{"formula": "GaCu4Fe3", "sg": "No. 123", "case": "cell parameters taken from Fe3Co4Ga", "xc": "optB88-vdW", "theoretical band-gap energy [eV]": 0.00}
{"formula": "ordered Cd0.25Zn0.75Se", "sg": "No. 160", "xc": "HSE06", "theoretical band-gap energy [eV]": 1.89, "experiment": "Cd0.25Zn0.75Se (alloy, F-43m): band gap 2.46 eV (film, 15 K, photoluminescence)"}
{"formula": "Bi2AsSeS", "sg": "No. 12", "xc": "HSE06", "theoretical band-gap energy [eV]": 0.69}
{"formula": "Zn5MgSSe5", "sg": "No. 8", "xc": "GW (G0W0@r²SCAN)", "theoretical band-gap energy [eV]": 2.34}